LiMgFeO3 (space group Imm2), -0.75% uniaxial strain along [001] | rigid-ion Morse (force field) | cell volume per atom 9 Å3/atom
Br1 H2 La1 (space group R-3m, No. 166) | r2SCAN+rVV10 | average electron effective mass 2.40 mₑ
Be3 Cd5 S7 Te1 (space group Cm, No. 8) | DFT-HSE06 | calculated minimum direct band gap 2.361 eV
Hf1 Mo2 S8 (space group P-3m1, No. 164) | TASK | calculated band gap E_g 0.9 eV
Cr2 Fe5 Ni1 (space group I4/mmm, No. 139) | MEAM (force field) | polycrystalline shear modulus in the Voigt-Reuss-Hill approximation 48.06 GPa | VRH-averaged elastic modulus E 132.5 GPa | elastic stiffness coefficient c11 264.7 GPa | elastic stiffness coefficient c12 114.5 GPa | elastic stiffness coefficient c13 166.7 GPa | elastic stiffness coefficient c33 214.2 GPa
Ba2 O3 Zn1 (space group Immm, No. 71), +2% uniaxial deformation along [100] | DFT-HSE06 (remark: doubtful: two programs disagree under PBEsol) | shortest center-to-vertex distance in the Ba coordination polyhedron 2.671 Å
H5 Rh1 Sr2 (space group I4mm, No. 107) | DFT-PBEsol | enthalpy of formation -0.6 eV per atom
PbZnTe2 (space group P4/mmm) | WC | density of states within about 0.2 eV of the Fermi energy 0.320 states/eV per atom | mean Fermi speed 5.646 10⁵ m/s
Ba2RuNbO6 (space group I4/mmm) | PBEsol+DMFT | largest paramagnetic-state d-shell local moment at long times 0.840 Bohr magnetons | largest instantaneous d-electron local moment 1.404 Bohr magnetons
Cd1 Cu2 O3 (space group Cmmm, No. 65) | PBEsol+DMFT | largest paramagnetic-state d-shell local moment at long times 0.794 Bohr magnetons | largest instantaneous d-electron local moment 0.922 Bohr magnetons
Mg3 O6 Sn2 Zn1 (space group P4mm, No. 99), at 4.5 gigapascals | rev-vdW-DF2 | calculated minimum direct band gap 1.659 eV
Bi1 In2 Lu1 Te4 (space group P2/m, No. 10) | vdW-DF-cx | enthalpy of formation -0.6 eV per atom
sulfur dioxide (space group Aea2, No. 41), at 2 gigapascals | HSE06+D3 | longest S bond length in the first coordination shell 1.423 Å | ΔV/V -15.58 %
Al1 Mo3 Pt12 (space group P4/mmm, No. 123) | OFR2 | density of states within about 0.4 eV of the Fermi energy 0.858 states/eV per atom | spin polarisation near the Fermi level 25.69 % | highest spin moment of any atom 1.526 Bohr magnetons
Hf2 Pt2 S3 Se5 (space group P3m1, No. 156), -2% uniaxial deformation along [1-100] | HSE06+D3 | cell volume per atom 22 Å3/atom
Cs2 S2 Se1 (space group Cmc21, No. 36), -2% uniaxial deformation along [001] | SOGGA11 (remark: doubtful: it relaxed to a cell whose proportions differ from the given one's by over 8%) | cell volume per atom 52 Å3/atom
Li1 Mn1 O1 Sb1 (space group Pmma, No. 51), cell parameters taken from LiMnAsO | DFT-r2SCAN | net magnetization 0.0 μB per atom
Cl6 Fr2 Hf1 (space group P-3m1, No. 164) | DFT-HSE06 | D_calc 4.563 g cm⁻³ | mean NN distance 2.740 Å | unit-cell parameter a 7.484 Å | length of lattice vector c 6.281 Å | average distance from the Cl site to its first coordination shell 2.450 Å
Ag3 F7 Hf1 (space group Cm, No. 8), -1.2% uniaxial deformation along [100] | DFT-PBEsol | average electron effective mass 0.67 mₑ
C3 N1 V6 (space group R3, No. 146), cell parameters taken from Ta6C3N | r2SCAN-L | density of states within about 0.2 eV of the Fermi energy 0.877 states/eV per atom
Co1 Ga4 Ir1 Sc2 (space group Amm2, No. 38), ε_biax = -2% in the (001) plane | DFT-r2SCAN | density of states within about 0.2 eV of the Fermi energy 0.668 states/eV per atom | energy difference ΔE with respect to the unstrained lattice 9.593 meV atom⁻¹ | half-trace of the in-plane stress tensor (compression negative) -4.634 GPa
Be1 Se4 Zn3 (space group P-43m, No. 215), -3% uniaxial deformation along [001] | HSE06+BSE | index of refraction n at a wavelength of 589 nm accounting for electron-hole attraction 2.839
AuCu2Sn4 (space group R-3m) | PET-OMat-S (machine-learned potential) | polycrystalline shear modulus in the Voigt-Reuss-Hill approximation 20.37 GPa | VRH-averaged elastic modulus E 55.62 GPa | elastic stiffness coefficient c11 94.60 GPa | elastic stiffness coefficient c12 64.03 GPa | elastic stiffness coefficient c13 48.19 GPa | elastic stiffness coefficient c33 110.1 GPa
ZnAl2ZrN4 (space group Pm) | DFT-PBEsol | lowest Γ-point phonon frequency excluding acoustic modes (imaginary reported as negative) 129.1 1/cm
Se8 Ta1 W3 (space group P-6m2, No. 187), ε_biax = -1.6% in the (0001) plane | GFN1-xTB (tight binding) | cell volume per atom 18 Å3/atom
TlSe-type InGaSe2 (space group I4/mcm), +1.6% uniaxial strain along [110] | DFT (LDA) | energy difference ΔE with respect to the unstrained lattice 0.816 meV atom⁻¹ | σ_uniaxial (tensile > 0) 0.668 GPa
half-Heusler ErNiSb (space group F-43m, No. 216), ε_biax = +2% in the (110) plane | DFT-HSE06 | highest spin moment of any atom 3.018 Bohr magnetons | energy difference ΔE with respect to the unstrained lattice 9.920 meV atom⁻¹ | half-trace of the in-plane stress tensor (compression negative) 3.697 GPa
Au1 Ba4 Cu1 Si6 (space group Fmm2, No. 42) | DFT-r2SCAN | enthalpy of formation -0.6 eV per atom
Mn1 Nb5 Pt4 (space group P4/mmm, No. 123) | DFT-HSE06 | cell volume per atom 16 Å3/atom
Pd4CoNiIn6 (space group I4/mmm) | SevenNet-0 (machine-learned potential) | K_0 124 GPa
rock-salt SnTe (space group Fm-3m), +0.5% uniaxial strain along [111] | vdW-DF-cx | cell volume per atom 32 Å3/atom; vs lab value: unstrained SnTe (Fm-3m): volume 31.45 Å³/atom (diffraction)
N3 Nb1 Ta1 V1 (space group P3m1, No. 156) | r2SCAN-L | calculated band gap E_g 0.0 eV